DFT results

| compound | space group | case | functional | remark | result | measured |
|---|---|---|---|---|---|---|
| BiSbTe3 | R-3m | - | LDA | - | volume 32.3 Å³/atom | - |
| trigonal magnesium phosphide (Mg3P2) | P-3m1 | (11-20) facet, 10.3 Å film | PBEsol | - | E_vac − E_CBM 3.59 eV | - |
| cubic gallium nitride (1 1 0) | - | 8.0 Å film | PW91 | doubtful: it includes the strain energy of another functional's geometry | surface energy γ 1.85 J/m^2 | - |
| 2H-tantalum diselenide | P63/mmc | - | r2SCAN+D3(BJ) | doubtful | average DOS within approximately ±0.4 eV of the Fermi level 0.623 states/eV per atom | - |
| YBiSbO4Br | I4/mmm | - | r²SCAN | - | ΔEf -2.20 eV per atom | - |
| BiAsO4 | P21/c | neutral H interstitial, 24-atom cell, from the pure elements | PBE | doubtful: it includes the strain energy of another functional's geometry | defect formation energy 0.80 eV | - |
| MgZnTe2 | R3m | (11-20) surface, 4.4 Å film | MACE-MPA-0+D3(BJ) (machine-learned potential) | - | surface energy γ 0.39 J/m^2 | - |
| hexagonal TaSiC2 | P63mc | - | PET-OMat-S (machine-learned potential) | without LO-TO splitting | highest-frequency Γ mode without LO–TO splitting 722 cm⁻¹ | - |
| trigonal ordered MoS1.5Se0.5 | P3m1 | neutral Se vacancy, 24-atom cell | HSEsol | - | calculated largest energy gap near the Fermi level 0.781 eV; calculated energy gap between occupied and unoccupied states 0.781 eV | MoS1.5Se0.5 (alloy, P63/mmc): optical gap 1.79 eV (1 layer, photoluminescence) |
| orthorhombic FeCoB2 | Pmn21 | Al-for-Fe substitution, 25% Al | LDA | - | average DOS within approximately ±0.4 eV of the Fermi level 0.541 states/eV per atom; spin polarisation in the vicinity of the Fermi level -9.03 %; total spin magnetic moment of the cell 0.606 Bohr magnetons; highest spin magnetic moment among all atomic sites 0.352 Bohr magnetons | - |
| carbon (C) | - | substitutional B in a sheet, 5.56% B | PBE | - | height difference Δz between the highest and lowest atoms 0.000 Å; doped-site bond distance d_avg, averaged over the 3 nearest neighbours 1.495 Å; per-atom area change ΔA/A0 1.896 % | - |
| PdAuIn4Sb4 | C222 | (010) surface, 5.9 Å film | LDA | - | E_vac − EF 4.28 eV | - |